Simulation summary

| compound | symmetry | system | expt. | theory | remark | result |
|---|---|---|---|---|---|---|
| Cl$_{2}$ILa | R$\bar{3}$m | - | - | vdW-DF-cx | - | single-crystal elastic constant C13 9.36 GPa; single-crystal elastic constant C33 22.31 GPa; single-crystal elastic constant C44 10.01 GPa; ν (Hill average) 0.336 |
| SbAlF6 | R-3 | - | - | DFT (r2SCAN) | - | volume per atom 13.5 Å^3/atom |
| calcium palladium gallium germanide CaPdGa$_{2}$Ge | I4mm | - | - | DFT-PBEsol | - | volume per atom 18.8 Å^3/atom |
| calcium lutetium selenide CaLuSe$_{2}$ | R$\bar{3}$m | - | - | HSE12s+SOC | - | mean density of states in a window of roughly ±0.2 eV centred on E$_{F}$ 0.307 states/eV per atom; mean Fermi speed 7.346 10⁵ m/s |
| La$_{3}$Ni$_{2}$Au intermetallic | P4/mmm | keeping the Y$_{3}$Ni$_{2}$Au lattice | - | hybrid DFT (HSE06) | without LO-TO splitting | ω$_{max}$(Γ) 140 cm-1 |
| titanium telluride TiTe$_{2}$ | P6$_{3}$/mmc | - | TiTe2 (P-3m1): formation enthalpy -50.9 kcal/mol, or -0.736 eV/atom | hybrid DFT (HSE06) | doubtful: it includes the strain energy of another functional's geometry | formation energy per atom -0.75 eV atom⁻¹ |
| Pt$_{4}$Sn intermetallic | I4/m | - | - | HSE12s | - | calculated E$_{g}$ 0.00 eV |
| La2PdCuGe2 | P-6m2 | +2.4% uniaxial strain along [1-100], other dimensions held | - | SevenNet-0 (machine-learned potential) | - | softest optical mode frequency at q = 0 (negative if unstable) 41.66 cm-1 |
| Ti$_{3}$IrRhIn$_{3}$ intermetallic | P$\bar{6}$ | - | - | PET-MAD-S 1.6 (machine-learned potential) | - | formation energy per atom -0.58 eV atom⁻¹ |
| Pd3InCu2 | P-3m1 | - | - | DFT-PBEsol | - | formation energy per atom -0.07 eV atom⁻¹ |
| Hf2InN | R3m | - | - | PET-OMat-S (machine-learned potential) | - | G$_{VRH}$ 81.40 GPa; Hill-averaged Young's modulus 204.6 GPa; relative energy E$_{rel}$ (reference: P63/mmc structure) 14.36 meV atom⁻¹; ν (Hill average) 0.257; longitudinal acoustic velocity (polycrystalline average) 4.573 km s⁻¹; isotropic aggregate V$_{S}$ 2.617 km s⁻¹ |
| rock salt BaSe | Fm$\bar{3}$m | - | volume 35.94 Å³/atom (diffraction) | LDA+SOC | - | volume per atom 34.1 Å^3/atom |
| RuAu$_{3}$ intermetallic | Pm$\bar{3}$m | - | - | DFT (LDA) | - | incompressibility 222 GPa |
| RhBr3 | C2/m | - | - | rev-vdW-DF2 | - | softest optical mode frequency at q = 0 (negative if unstable) 74.64 cm-1 |
| sodium lithium strontium selenide NaLi$_{3}$Sr$_{2}$Se$_{4}$ | Cm | - | - | DFT-PBEsol | - | electron effective mass 0.24 m0 |
| Cu2GaBSe4 | I-4 | - | - | DFT (r2SCAN) | without LO-TO splitting | ω$_{max}$(Γ) 531 cm-1 |
| gold indium gallium sulfide Au$_{2}$InGaS$_{4}$ | I$\bar{4}$ | keeping the Ag$_{2}$InGaS$_{4}$ lattice | - | SCAN0 | - | calculated min. direct gap 1.380 eV |
| Mo$_{2}$Au intermetallic | Fmmm | - | - | PET-OMat-S (machine-learned potential) | - | volume per atom 16.4 Å^3/atom |
| GeO$_{3}$Zn | Amm2 | +2.4% [010] uniaxial strain | - | r2SCAN+D3(BJ)-ATM | without LO-TO splitting | ω$_{max}$(Γ) 824 cm-1 |
| Al$_{3}$As$_{4}$In$_{2}$P | I$\bar{4}$m2 | P = 6 GPa | - | PBEsol+D3(BJ) | - | volume per atom 22.0 Å^3/atom |
| LaAgMg$_{5}$ intermetallic | P4/mmm | - | - | r2SCAN+SOC | - | mean density of states in a window of roughly ±0.4 eV centred on E$_{F}$ 0.704 states/eV per atom |
| AsGaInP | Pmm2 | -3.6% [001] uniaxial strain | - | DFT (r2SCAN) | - | maximum distance from Ga to its first-shell neighbors 2.458 angstrom; strain averaged over the two transverse directions 1.270 % |
| lead germanide PbGe$_{3}$ | R3m | - | - | hybrid DFT (HSE06) | - | calculated E$_{g}$ 0.00 eV |
| BaClO | C2/m | - | - | PBEsol+D3 | - | softest optical mode frequency at q = 0 (negative if unstable) 73.15 cm-1 |
| As$_{4}$BGa$_{3}$ | R3m | keeping the Ga$_{3}$BP$_{4}$ lattice | - | DFT (r2SCAN) | - | avg. NN distance r$_{NN}$ 2.222 angstrom; average distance from the As site to the atoms in its nearest-neighbour shell 2.269 angstrom |
| platinum copper germanide Pt$_{3}$Cu$_{2}$Ge | Cmmm | keeping the Ni$_{3}$Cu$_{2}$Ge lattice | - | DFT-PBEsol | - | avg. NN distance r$_{NN}$ 2.449 angstrom; average Pt-site bond length (12 nearest neighbors) 2.508 angstrom |
| zinc hafnium oxide ZnHfO$_{3}$ | R$\bar{3}$ | - | - | SevenNet-0 (machine-learned potential) | - | G$_{VRH}$ 32.77 GPa; Hill-averaged Young's modulus 91.86 GPa; single-crystal elastic constant C11 264.8 GPa; single-crystal elastic constant C12 149.3 GPa; single-crystal elastic constant C13 100.4 GPa; single-crystal elastic constant C33 200.2 GPa |
| Ca$_{2}$La$_{2}$Ru intermetallic | P4/mmm | - | - | PBEsol+DMFT | - | maximum long-time d-shell magnetic moment in the paramagnetic phase 0.033 Bohr magnetons; largest instantaneous d-shell moment m$_{inst}$ 1.404 Bohr magnetons; quasiparticle mass renormalisation 1.020 |
| HfZrTiS6 | R3 | - | - | HSE06+D3(BJ) | - | electron effective mass 0.60 m0 |
| Ca2RuGa3 | R-3m | - | - | PET-OMat-S (machine-learned potential) | - | volume per atom 19.4 Å^3/atom |
| titanium gold carbide Ti$_{2}$AuC | R3m | - | - | rev-vdW-DF2 | - | formation energy per atom -0.69 eV atom⁻¹ |
| lanthanum platinum germanide La$_{2}$PtGe$_{3}$ | Imm2 | - | - | HISS | - | calculated E$_{g}$ 0.00 eV |